First-principles data

Compound  Symmetry  Case  Theory  Result  expt.
Ga3PAs2  P63mc  -  HSE06@PBE  theoretical minimum direct energy gap 1.527 eV  -
orthorhombic Pd$_2$Au$_2$In$_3$Sn  Amm2  -  LAK  density of electronic states g(E) within roughly 0.4 eV on either side of the Fermi level 0.317 states/eV per atom  -
CdI2-type MgI$_2$  -  (0001) in-plane biaxial strain of +1%  GGA-PBE  theoretical band gap 3.42 eV  -
monoclinic Na$_3$ScF$_6$  P2$_1$/c  (001) in-plane biaxial strain of +1%  PET-OMat-S (machine-learned potential)  mean atomic volume 13.8 Å3/atom  unstrained Na3ScF6 (P21/c): volume = 13.20 Å³/atom (diffraction)